[r2SCAN+D3(BJ)] H2SeO4 (P212121), +0.5% uniaxial strain along [010]: maximum distance from O to its first-shell neighbors = 1.624 Å, average lateral strain = -0.079 %
[CHGNet 0.3.0 (machine-learned potential)] rhombohedral lanthanum ferrite, -3% (0001) biaxial strain: strain energy = 18.66 meV/atom, half-trace of the in-plane stress tensor (compression negative) = -8.094 GPa
[r2SCAN] Sc₂YN₃ (C2/m), C2/m ordered phase, 50% dissimilar pairs (remark: doubtful: it includes the strain energy of another functional's geometry): formation energy from the elements = -2.09 eV/atom
[PBE+U] BiCoAgO₄ (R3̄): formation energy from the elements = -0.96 eV/atom
[r2SCAN] GaCr₂As (P2₁) (remark: doubtful: it includes the strain energy of another functional's geometry): formation energy from the elements = 0.07 eV/atom
[PBE+U] Sr2TiSnO6 (P4/mcc): theoretical band gap = 2.35 eV
[MACE-MPA-0 (machine-learned potential)] wurtzite cadmium telluride: average volume per atom = 36.9 Å3/atom; vs expt.: CdTe (F-43m): volume = 34.01 Å³/atom (diffraction)
[HSE06] WSeTe, nanosheet: theoretical band gap = 1.96 eV
[PBEsol] titanium dioxide (P6₂22), -3% (112̄0) biaxial strain: out-of-plane strain ε_⊥ for the (112̄0) orientation = 3.920 %
[PBE] Ta₃HfC₄ (Pm3̄m), +2% (111) biaxial strain (remark: without LO-TO splitting): highest phonon wavenumber at q = 0 (without LO–TO splitting) = 627 cm⁻¹
[PET-OMat-S (machine-learned potential)] V₂ScN₂I (P6̄m2): second-order elastic constant C44 = 53.99 GPa, Poisson's ratio (Voigt–Reuss–Hill average) = 0.227, longitudinal sound speed in the polycrystalline material = 5.990 km s⁻¹, speed of sound (shear waves, polycrystal) = 3.562 km s⁻¹, Debye temperature (elastic) = 484.9 K
[PBEsol] MnNF (Pmn2₁), uniaxial strain ∥ [001]: -1%: density of states within about 0.4 eV of the Fermi energy = 0.533 states/eV per atom, spin polarization ratio near the Fermi energy = -32.54 %, highest spin moment of any atom = 2.926 Bohr magnetons, strain energy = 0.297 meV/atom, uniaxial tensile stress (negative in compression) = -0.737 GPa